[WC] monoclinic TiHfN2 in C2/m, no. 12, fixed HfZrN2 cell: density of states N(E) averaged over approximately EF ± 0.2 eV = 0.363 states/eV per atom
[rSCAN] tetragonal Ta2NaKO6 in P4/mmm, no. 123, under biaxial strain of +1.2% in the (110) plane: calculated bandgap = 2.5 eV
[PBEsol] monoclinic niobium pentoxide in C2/m, no. 12: calculated lowest direct bandgap = 2.524 eV [experiment: Nb2O5 (orthorhombic, Pbam): band gap = 3.5 eV]
[PBE+D3(BJ)] Se in P3121, +1.5% biaxial strain in the (0001) plane (remark: without LO-TO splitting): highest Γ-point phonon frequency = 206 cm⁻¹ [experiment: unstrained Se (trigonal, P3121): highest zone-centre phonon = 233 cm⁻¹ (vibrational spectroscopy)]
[PBEsol] trigonal potassium hexafluorogermanate: volume = 14 Å³/atom [experiment: volume = 14.13 Å³/atom (diffraction)]
[PBEsol] trigonal AlGa2P3 in P3m1, no. 156, +1.2% [1-100] uniaxial strain: E_strain = 1.196 meV atom⁻¹, uniaxial stress (tension positive) = 1.581 GPa
[SevenNet-l3i5 (machine-learned potential)] monoclinic Ag2BrI in C2/m, no. 12, shear strain of +3.6% between the [010] and [100] directions: E_strain = 0.633 meV atom⁻¹, τ = 0.209 GPa
[PBEsol] L10 TiGa in P4/mmm: ρ = 6.458 g/cm3, mean distance to the closest neighbouring atom = 2.775 Å, unit-cell edge length a = 2.777 Å, unit-cell edge length c = 3.921 Å, mean bond length between the Ti site and its 12 nearest neighbours = 2.775 Å